Crystal, Space group, Case, Functional, Remark, Result, expt.
La8AgCu2, C2/m, -, N12, doubtful: it includes the strain energy of another functional's geometry, heat of formation -0.1 eV/atom, -
Mg4NiO5, C2/m, -, r²SCAN, -, largest on-site spin moment 1.665 μB, -
AsGa2P, Pmc2_1, -, GW (G0W0 from r2SCAN), -, computed energy gap 1.8 eV, "AsGa2P (alloy, F-43m): band gap = 2.0 eV (300 K)"
MgCuAgZn6, Cm, -, HISS, -, DOS within ~0.4 eV of EF 0.210 states/eV per atom, -
S8TiZr3, -, "V_S^{×} center (next to 3 Zr) in a sheet, 36-atom simulation cell", r2SCAN+D3(BJ)-ATM, "doubtful: the moment doesn't fit the electron count, so bands are partly filled on this k-mesh", computed maximum bandgap in the neighbourhood of the Fermi energy 1.281 eV; computed gap between the highest occupied and lowest unoccupied levels 0.000 eV, -
Hf5In3, P6_3/mcm, "Hf_i^{×} center, 32-atom simulation cell", HSE06, -, DOS within ~0.4 eV of EF 0.683 states/eV per atom, -
Mo2O9Zn3, P2_1/m, -, HSE06, doubtful: it includes the strain energy of another functional's geometry, heat of formation -1.8 eV/atom, -
(110) GeNiTi half-Heusler surface, -, 7.9 Å thick film, MACE-MPA-0 (machine-learned potential), -, surface energy per unit area 1.8 J m⁻², -